First-principles data

1. RbHgBiF6 (P312): r2SCAN0 calculated band gap 6.00 eV
2. VPd3 (Pm-3m), +1.6% biaxial strain in the (111) plane: SevenNet-0 (machine-learned potential) (remark: not the ground state; without LO-TO splitting) highest Γ-point phonon frequency 178 cm^-1
3. LaVO4 (Pban): PET-OMAD-S (machine-learned potential) shear modulus (VRH average) 33.58 GPa, Young's modulus E in the Hill approximation 91.93 GPa, Poisson's ratio (Voigt–Reuss–Hill average) 0.369, polycrystalline longitudinal sound velocity 5.574 km s⁻¹, polycrystalline transverse sound velocity 2.542 km s⁻¹, Debye temperature derived from elastic moduli 358.1 K
4. Ga5As4P (Imm2): GLLB-SC effective mass of electrons 0.06 m0
5. Al2 Ga1 In1 P2 Sb2 (Pm): AM05 maximum phonon frequency at Γ (simulation cell) 428.8 cm^-1
6. hcp Ar (P63/mmc), external pressure of 8 GPa: r2SCAN+D3(BJ) volume per atom 23.0 Å^3/atom
7. MgZnNa2F6 (Fm-3m): LDA calculated band gap 4.57 eV
8. Ag5Al (P4/mmm): r2SCAN+rVV10 density of states within about 0.2 eV of the Fermi energy 0.273 states/eV per atom
9. S2 V1 (R-3m), using the NbS2 cell parameters: HSE06 maximum spin magnetic moment on a single atom 1.220 μB
10. Ag2 Ge1 S1 Se3 Zn1 (Cm): PET-OMAD-S (machine-learned potential) shear modulus (VRH average) 18.25 GPa, Young's modulus E in the Hill approximation 49.61 GPa, maximum phonon frequency at Γ (simulation cell) 333.6 cm^-1, mixing energy relative to Ag2ZnGeS4 and Ag2ZnGeSe4 in the I-42m structure 2.407 meV per atom, Poisson's ratio (Voigt–Reuss–Hill average) 0.359, polycrystalline longitudinal sound velocity 3.870 km s⁻¹
11. Au2 Br1 I1 (P42cm): r2SCAN+D3(BJ) (remark: without LO-TO splitting) highest Γ-point phonon frequency 225 cm^-1
12. Si3 Y2 (Imm2): HSE06 calculated band gap 0.00 eV
13. ScS (P63/mmc): SCAN calculated band gap 0.00 eV [observed: ScS (Fm-3m): band gap 0 eV (a metal, no gap)]
14. Ag2SO2 (Fdd2): SevenNet-0 (machine-learned potential) enthalpy of formation 0.18 eV per atom
15. Pb1 S4 Te1 Zn4 (R3m): r²SCAN enthalpy of formation -0.72 eV per atom
16. C2 Mo3 N2 Ta1 (P3m1): MS0 density of states within about 0.2 eV of the Fermi energy 0.291 states/eV per atom
17. Bi1 K2 Li1 (Cmcm): r²SCAN enthalpy of formation -0.56 eV per atom
18. Cu1 Sn1 Y1 (P4/nmm): HISS+SOC volume per atom 22.0 Å^3/atom
19. Cl6 Cs2 Ir1 Na1 (P-3m1): MS-PBEl calculated Eg^dir 2.450 eV
20. Ba1 Br1 Pt1 Sr1 (P21/m): MACE-MPA-0 (machine-learned potential) volume per atom 33.7 Å^3/atom
21. Al1 Co2 Nb1 Ni1 Ti1 (C2/m): SevenNet-l3i5 (machine-learned potential) volume per atom 13.1 Å^3/atom
22. chalcostibite CuSbS2 (Pnma), uniaxially strained by -0.8% along [010]: MACE-MPA-0 (machine-learned potential) volume per atom 21.3 Å^3/atom [observed: unstrained CuSbS2 (Pnma): volume 20.70 Å³/atom (diffraction)]
23. Cr3 Fe1 Mo2 (R-3m), uniaxially strained by +1.5% along [11-20]: GGA-PBEsol (remark: without LO-TO splitting) highest Γ-point phonon frequency 387 cm^-1
24. TiSi2C3 (P3m1), -3% uniaxial strain along [0001]: PBEsol on HSE06 bands + SOC (remark: doubtful) isotropic average of the electron mobility at T = 300 K 110.8 cm² V⁻¹ s⁻¹, electron mobility along the stress direction at 300 K 117.4 cm² V⁻¹ s⁻¹, electron mobility μe at 300 K averaged over directions normal to the stress axis 107.5 cm² V⁻¹ s⁻¹
25. Cu1 Ir2 Sc3 (P4/mmm): HSE06 C44 75.20 GPa, Poisson's ratio (Voigt–Reuss–Hill average) 0.264, polycrystalline longitudinal sound velocity 4.923 km s⁻¹, polycrystalline transverse sound velocity 2.789 km s⁻¹, Debye temperature derived from elastic moduli 360.1 K
26. Nb1 O8 P2 Sr1 (C2/m): HSE06 enthalpy of formation -2.64 eV per atom
27. Hf1 Ni1 Pt1 Zn1 (F-43m), -1% (111) biaxial strain: HSE12+SOC calculated band gap 0.00 eV
28. Sc2CuAg (P4/mmm): GGA-PBEsol lowest Γ-point phonon frequency excluding acoustic modes (imaginary reported as negative) 96.33 cm^-1
29. Nb1 Ta1 V1 W1 (F-43m): HSE06 lowest Γ-point phonon frequency excluding acoustic modes (imaginary reported as negative) 141.3 cm^-1
30. C1 Hf1 N1 V1 (I-4m2): HSE06 calculated band gap 0.00 eV
31. Bi1 Cd1 Cl6 Cs1 (P312): HSE06 volume per atom 36.9 Å^3/atom
32. Rb2PdF5 (P4/mmm), +1.2% biaxial strain in the (100) plane: r²SCAN volume per atom 19.6 Å^3/atom